Simulation summary

## rhombohedral LaCo [R-3m, no. 166]
DFT (PBEsol) results
volume per atom: 23.8 Å³ per atom

## Nb2AlC MAX phase
hybrid DFT (HSE06) results
volume per atom: 14.4 Å³ per atom

## tetragonal Ti6AlSn [P4/mmm, no. 123]
BEEF-vdW results
volume per atom: 17.3 Å³ per atom

## trigonal Cs3As2Cl9 [P-3m1, no. 164]
MS-PBEl results
volume per atom: 34.5 Å³ per atom

## tetragonal WPd3 [I4/mmm, no. 139], under 10 GPa pressure
r2SCAN+D3(BJ)-ATM results
volume per atom: 14.2 Å³ per atom

## rhombohedral GaTlF6 [R-3, no. 148]
DFT (LDA) results
volume per atom: 12.4 Å³ per atom

## MgCaTe2 [P4/mmm]
BLYP results
volume per atom: 31.5 Å³ per atom

## orthorhombic MnCo4Tl2In [Pmmm, no. 47]
DFT (PBEsol) results
volume per atom: 14.3 Å³ per atom

## Ga4In2N2SbAs3 [P1]
PET-OMAD-S (machine-learned potential) results
volume per atom: 20.6 Å³ per atom

## trigonal zinc bromide (ZnBr2) [P-3m1, no. 164]
r2SCAN+rVV10 results
volume per atom: 24.9 Å³ per atom
measured: ZnBr2 (I41/acd): volume 29.42 Å³/atom (diffraction)

## monoclinic InGe2 [C2/m, no. 12]
DFT (PBEsol) results
volume per atom: 20.8 Å³ per atom

## monoclinic Cu2HgGeS2Te2 [C2, no. 5], +1% (010) biaxial strain
DFT (LDA) results
volume per atom: 22.9 Å³ per atom

## half-Heusler TiPtGe [F-43m], -1% uniaxial strain along [001]
DFT (PBEsol) results
volume per atom: 17.2 Å³ per atom

## VFeSb [F-43m], -2.4% biaxial strain in the (001) plane
DFT (PBEsol) results
volume per atom: 15.2 Å³ per atom

## tetragonal ScZrCuZn [P4mm, no. 99]
DFT (r2SCAN) results
volume per atom: 17.8 Å³ per atom

## orthorhombic BaCu2HfTe4 [I222, no. 23]
rMS-RPBEl results
volume per atom: 34.1 Å³ per atom